First-principles data

formula & symmetry & case & method & remark & result & experiment \\
\hline
cubanite (CuFe2S3) & - & - & r²SCAN+rVV10 & - & volume 18 Å³ per atom & volume 18.59 Å³/atom (diffraction) \\
CsCl-type LaAg & - & - & DFT-HSE06 & - & elastic modulus C33 74.5 GPa; elastic modulus C44 24.5 GPa; elastic modulus C66 24.5 GPa & C44 20.9 GPa (270 K, elastic constant measurement) \\
LiZnP & F-43m & on the r2SCAN structure & PBE0 & - & calculated energy band gap 2.5 eV & band gap 2.04 eV (direct) \\
Zn2GeO4 & R-3 & - & DFT-PBEsol & - & enthalpy of formation -1.6 eV per atom & - \\
B33 ZrNi & - & - & r²SCAN+D3 & - & longitudinal sound speed cl 5.17 km/s; transverse sound velocity 2.27 km/s; Debye temperature TD 294 K & Debye temperature 270 K (CrB type) \\
defect chalcopyrite CdIn2Te4 & I-4 & on the r2SCAN+rVV10 structure & DD-r²SCANH with spin-orbit coupling & - & calculated energy band gap 1.6 eV & band gap 1.27 eV (optical absorption) \\
BaAg2SnS4 & I222 & - & DFT-r2SCAN & - & unit-cell parameter a 6.860 angstrom; unit-cell parameter b 7.244 angstrom; c 8.232 angstrom & a = 6.854, b = 7.127, c = 8.117 Å (diffraction, on the paper's own axes) \\
BiTeI & P3m1 & after r2SCAN+rVV10 structural relaxation & r²SCAN+rVV10 with independent particles and r²SCAN+rVV10's gap & at long wavelengths & RI 3.45; birefringence magnitude 0.239 & - \\
CdI2-type TiCl2 & P-3m1 & - & DFT-PBE & in its own antiferromagnetic order & magnetization M 0.0 μB/atom & - \\
Li(H2SeO3)(HSeO3) & Pc & - & vdW-DF3-opt2 & - & enthalpy of formation -1.1 eV per atom & formation enthalpy -1371.7 kJ/mol (single crystal, 298.15 K, solution calorimetry) \\
modified-fluorite RuO2 & - & - & vdW-DF-cx & - & volume 9 Å³ per atom & RuO2 (P42/mnm): volume 10.45 Å³/atom (diffraction) \\
rutile SnO2 & P42/mnm & - & HSEsol & - & unit-cell parameter a 4.719 angstrom; c 3.172 angstrom & a = 4.72, c = 3.16 Å (rutile type) \\